SCAN predicts that a sheet of W2MoO6 has an electron affinity of 5.45 eV.
PET-OMat-S (machine-learned potential) gives BaMg<sub>2</sub>P<sub>2</sub> (P-3m1) (remark: without LO-TO splitting) a highest zone-center phonon frequency of 296 cm⁻¹.
GGA-PBE gives PtNiSi<sub>4</sub> (R-3m) a volume of 15.0 Å³ per atom.
PET-OMAD-S (machine-learned potential) predicts that MgZr<sub>2</sub>N<sub>3</sub>Cl (P4/mmm) has a bulk modulus of 161 GPa.
SevenNet-l3i5 (machine-learned potential) gives ordered Sr<sub>0.5</sub>Ca<sub>0.5</sub>RuO<sub>3</sub> (I-42m) (+0.5% biaxial strain in the (001) plane) a volume of 12.2 Å³ per atom.
PET-OMat-S (machine-learned potential) gives ZnS (P3m1) a volume of 20.2 Å³ per atom. As measured, ZnS (16-layer polytype, P63mc) has a volume of 19.78 Å³/atom (diffraction).
PET-MAD-S 1.6 (machine-learned potential) predicts that ordered Cd<sub>0.5</sub>Zn<sub>0.5</sub>Te (P3m1) (+1% biaxial strain in the (0001) plane, other dimensions held) has a lowest optical phonon at the zone centre (negative if imaginary) of 36.16 cm⁻¹.
PBE+D3 predicts that β-InSe (-0.8% biaxial strain in the (0001) plane) has an energy relative to the unstrained cell of 0.891 meV/atom and a mean in-plane stress, positive in tension of -0.609 GPa.